Calculations on wurtzite CdSe with PBEsol, harmonic, on the crystal relaxed again in that yield a highest phonon frequency as q → 0 including the nonanalytic term of 199 cm-1. Experimentally, it has a zone-centre LO phonon of 212 cm⁻¹ (wurtzite, single crystal, E1).
With r²SCAN+rVV10, we obtain for pyrite-type NiSe2 (#205) a sound velocity, longitudinal of 4.79 km/s, a transverse sound velocity of 2.95 km/s and a characteristic Debye temperature Θ of 370 K. Experimentally, NiSe2 (Pa-3) has a Debye temperature of 297 K (calorimetric, low-temperature limit).
Calculations on CeNi2Al3 (#191) with DFT (r2SCAN) yield a formation energy from the elements of -0.6 eV/atom.
With BEEF-vdW, we obtain for Mn2SiO4 (Pnma) (remark: in its own antiferromagnetic order) a net magnetic moment μ of 0.0 Bohr magnetons per atom.
With vdW-DF2, we obtain for CaFeSi2O6 (C2/c) a cell volume per atom of 12 Å³ per atom. In experiments on it, the volume is 11.25 Å³/atom (diffraction).
With B3LYP, we obtain for PbVO2(SeO3)F (Pbca) a formation energy from the elements of -1.8 eV/atom.
Calculations on corundum-type V2O3 (R-3c) with revPBE+D3 yield a unit-cell edge length a of 4.845 Å and a c of 14.201 Å. In experiments on it, a = 4.954 Å (corundum, X-ray diffraction).
With DFT (r2SCAN), we obtain for antifluorite Rb2O a cell volume per atom of 26 Å³ per atom. Experiment gives it a volume of 25.52 Å³/atom (diffraction).
With PBE0, we obtain for C14 YOs2 (P63/mmc) a net magnetic moment μ of 0.0 Bohr magnetons per atom.
With HSE06+D3, we obtain for Heusler Ni2HfAl (#225) a unit-cell edge length a of 5.969 Å. As measured, it has a = 6.08 Å.
With RPBE, we obtain for Heusler Ni2TiGa a spin magnetic moment of Ni of 0.00 μ_B and a spin magnetic moment of Ti of 0.00 μ_B.
With r²SCAN+rVV10, we obtain for ceria (CeO2) (Fm-3m) (remark: without LO-TO splitting) a maximum zone-center phonon frequency (no LO-TO splitting) of 442 cm-1. Experiment gives it a highest zone-centre phonon of 462 cm⁻¹ (cubic fluorite, powder, Raman spectroscopy).
With DFT-PBE, we obtain for inverse spinel NiFe2O4 (#74) an orientation-averaged shear modulus G of 60.7 GPa, an isotropic modulus of elasticity E of 163 GPa and an isotropic Poisson's ratio of 0.343. As measured, NiFe2O4 (Fd-3m) has a Young's modulus of 180 GPa and a Poisson's ratio of 0.327 (polycrystal, 298 K). As measured, NiFe2O4 (trevorite, Fd-3m) has a shear modulus of 71.3 GPa (ultrasonic).
Calculations on GdScS3 (#62) with LAK yield a unit-cell edge length a of 7.089 Å, a lattice parameter b of 9.643 Å and a c of 6.507 Å. As measured, it has a = 7.036, b = 9.457, c = 6.383 Å (diffraction, on the paper's own axes).
Calculations on Na5Al3F14 (P4/mnc) with BEEF-vdW yield a theoretical band gap of 6.7 eV.
Calculations on B2 HfCo (Pm-3m) with HSE06+D3 yield a formation energy from the elements of -0.5 eV/atom. In the lab, it shows a formation enthalpy of -95 kJ/mol, or -0.4923 eV/atom (experimental value quoted from Guo and Kleppa).
With revTPSS, we obtain for Fe2CoGa (#216) a net magnetic moment μ of 1.3 Bohr magnetons per atom. Experiment gives Fe2CoGa (L2_1, Fm-3m) a saturation moment per atom of 1.27 μB.
Calculations on Ga2SnGeS6 (#43) with revPBE+D3 (remark: D3 may have made this false; it relaxed far from the starting structure) yield a theoretical direct gap Eg^dir of 1.59 eV.
With r²SCANh, we obtain for Ca3Al2Si3O12 (#230) a unit-cell edge length a of 11.821 Å. In experiments on it, a = 11.87 Å (grossularite).
Calculations on Li2B4O7 (#110) with HSE06+D3 yield a unit-cell edge length a of 9.383 Å and a c of 10.305 Å. As measured, Li2B4O7 (I41cd) has a = 9.477, c = 10.286 Å (tetragonal).
With hybrid DFT (HSE06), we obtain for double perovskite Ba2EuSbO6 (based on the r2SCAN crystal structure) (remark: on the structure from r²SCAN) an optical dielectric constant of 3.88.
Calculations on tetragonal CsO2 (I4/mmm) with optB86b-vdW yield a unit-cell edge length a of 4.339 Å and a c of 7.243 Å. Experimentally, it has a = 6.29 Å (CaC2 type, larger face-centred tetragonal cell).
With BLYP, we obtain for scheelite-type BaMoO4 (#88) (remark: the highest polar mode's) a TO(Γ) frequency of 774 cm-1.
Calculations on NaCl-type SrO with rVV10 yield a formation energy from the elements of -3.0 eV/atom. In the lab, it shows a formation enthalpy of -592 kJ/mol (NaCl type, 298 K).